Calculated properties

Calculations on β-Sn3N4 with DFT-LDA (remark: doubtful: it includes the strain energy of another functional's geometry) yield an E_form of 0.1 eV per atom. Experiment gives unstrained Co3Sn2S2 (R-3m) a volume of 15.54 Å³/atom (diffraction). With PET-OMat-S (machine-learned potential), we obtain for Co3Sn2S2 (R-3m, rhombohedral) (biaxial ε∥ = -3%, (11-20) plane) a volume of 15 Å³ per atom.